Computed values

HSE06+D3 run on Ba4Ga4SnSe12 (space group P-421c) finished: theoretical Eg^dir = 2.51 eV [experiment: band gap = 2.16 eV (tetragonal)]
B3LYP run on CdCr₂Se₄ spinel finished: electronic dielectric constant = 8.96 [experiment: electronic permittivity = 11.3 (spinel, 80 K)]
PET-OMATPES (a learned potential that was trained on r²SCAN), at its own relaxed structure and not DFT's run on HgSO₄ (space group Pmn2₁) finished: E_form = -1.12 eV/atom [experiment: formation enthalpy = -704 kJ/mol (orthorhombic)]
r²SCANh run on ZnTe (space group F-43m) finished: compression modulus = 50 GPa [experiment: bulk modulus = 51 GPa (zincblende)]
PBEsol with its own U and V run on MnPS3 (space group C2/m), on the r2SCAN+rVV10 structure finished: spin magnetic moment of Mn = 4.47 Bohr magnetons [experiment: ordered moment = 4.43 μB (monoclinic layered, antiferromagnetic, for Mn, neutron powder diffraction)]
LDA run on orthorhombic SmAlO₃ finished: E_form = -3.69 eV/atom [experiment: formation enthalpy = -3.7104 eV/atom (perovskite, 298 K)]
revPBE run on monazite SmPO₄ finished: electronic dielectric constant = 3.45
HSE06 run on RbPb₂Br₅ (space group I4/mcm) finished: theoretical band gap = 3.88 eV [experiment: optical gap = 3.42 eV (polarized optical absorption edge)]
PBE+D3 run on scheelite-type PbWO₄ (remark: D3 may have made this false; of the electrons alone, at long wavelengths) finished: refr. index = 2.20, double refraction = 0.0669 [experiment: refractive index = 2.3 (single crystal), size of the birefringence = 0.08 (stolzite, at 589 nm)]
r²SCAN+D4 run on Cd12Ge17B8O58 (space group P-4) finished: E_form = -1.93 eV/atom
r²SCAN+rVV10 with independent particles and HSE06's gap, where absorption reaches 1 per μm run on Tl2Te3 (space group Cc), on the r2SCAN+rVV10 structure (remark: by direct transitions alone, 0.48 eV above the indirect gap) finished: theoretical Eg,opt = 1.21 eV [experiment: Tl2Te3 (C2/c): band gap = 0.7 eV (single crystal, conductivity and Hall effect)]
r²SCAN run on Ce₃Al (space group P6₃/mmc) finished: spin magnetic moment of Ce = 0.80 Bohr magnetons
PBE+D3 run on PtSe₂ (space group P3̄m1) finished: cell length a = 3.772 Å, unit-cell edge length c = 4.826 Å [experiment: a = 3.72, c = 5.06 Å (CdI2 type (C6))]
vdW-DF-cx run on chalcopyrite ZnGeP₂ (remark: without LO-TO splitting) finished: top zone-centre optical mode = 386 cm^-1 [experiment: highest zone-centre phonon = 399 cm⁻¹ (optical phonon spectroscopy)]
PBE0 run on TaCl3 (space group C2/m) finished: theoretical Eg^dir = 2.16 eV
SCAN run on cyanospinel K₂Zn(CN)₄ finished: cell length a = 12.448 Å [experiment: a = 12.54 Å (spinel)]
r²SCAN0 run on mixed-valence perovskite CsAuCl₃ finished: theoretical band gap = 2.46 eV
revPBE+D3 run on OsO₄ (space group C2/c) finished: E_form = -0.96 eV/atom [experiment: formation enthalpy = -394.1 kJ/mol, or -0.8169 eV/atom]
r²SCAN0 run on MoI₂ (space group Cmce) finished: spin magnetic moment of Mo = 0.00 Bohr magnetons
r²SCANh run on Ca₃ZrSi₂O₉ (space group P2₁/c) finished: mean atomic volume = 13.0 Å3/atom [experiment: volume = 13.05 Å³/atom (diffraction)]
r²SCAN+rVV10 run on Li₂GeO₃ (space group Cmc2₁) finished: maximum phonon frequency at Γ with the non-analytical term correction = 908 cm^-1
HSEsol run on double perovskite Cs₂NaFeCl₆ (remark: the highest polar mode's) finished: zone-centre transverse optical phonon frequency = 262 cm^-1
PBE run on MgIn2S4 (space group Imma) finished: compression modulus = 65 GPa
revPBE run on Bi2Mo2O9 (space group P21/c) (remark: of the electrons alone, at long wavelengths) finished: refr. index = 2.20, double refraction = 0.0307
HSE06+D3 run on cubic BaSnO₃ (space group Pm3̄m) finished: polycrystalline shear modulus G = 109 GPa, E (polycrystalline average) = 270 GPa, isotropic Poisson ratio ν = 0.236, C11 = 318 GPa, C12 = 96.3 GPa, C13 = 96.3 GPa [experiment: shear modulus = 99.9 GPa (ceramic, 298 K, 95% dense), Young's modulus = 244 GPa (powder, ultrasonic pulse-echo), Poisson's ratio = 0.22 (cubic, ceramic, 298 K, about 95% dense, derived from measured E and G)]
r²SCAN0 run on zinc blende ZnSe finished: mean atomic volume = 22.7 Å3/atom [experiment: volume = 22.76 Å³/atom (diffraction)]
vdW-DF3-opt2 run on tetragonal MoSi₂ finished: polycrystalline shear modulus G = 182 GPa, E (polycrystalline average) = 422 GPa, isotropic Poisson ratio ν = 0.161, C11 = 398 GPa, C12 = 112 GPa, C13 = 88.4 GPa [experiment: shear modulus = 162.9 GPa (tetragonal, 298 K, sample density 5.966 g/cm3, about 95% dense), Young's modulus = 407 GPa (ceramic, 5% porosity), Poisson's ratio = 0.17 (ceramic), C11 = 417 GPa, C12 = 104.2 GPa, C13 = 83.8 GPa]
BLYP run on Ca₄Al₆WO₁₆ (space group I4̄3m) finished: C33 = 107 GPa, C44 = 52.5 GPa, C66 = 52.5 GPa
HSE06 run on InBr3 (space group C2/m) finished: cell length a = 6.851 Å, lattice parameter b = 11.866 Å, unit-cell edge length c = 7.620 Å, ∠(a, c) = 107.09 degrees [experiment: a = 6.646, b = 11.641, c = 6.633 Å (diffraction, on the paper's own axes)]
GLLB-SC run on hexagonal YAlO₃, structure relaxed at the r²SCAN level finished: theoretical Eg^dir = 7.24 eV
HSE06 run on Cu₃SbSe₄ (space group I4̄2m) finished: mean atomic volume = 22.9 Å3/atom [experiment: volume = 22.59 Å³/atom (diffraction)]
optB86b-vdW run on CsCu₂I₃ (space group Cmcm) finished: E_form = -0.63 eV/atom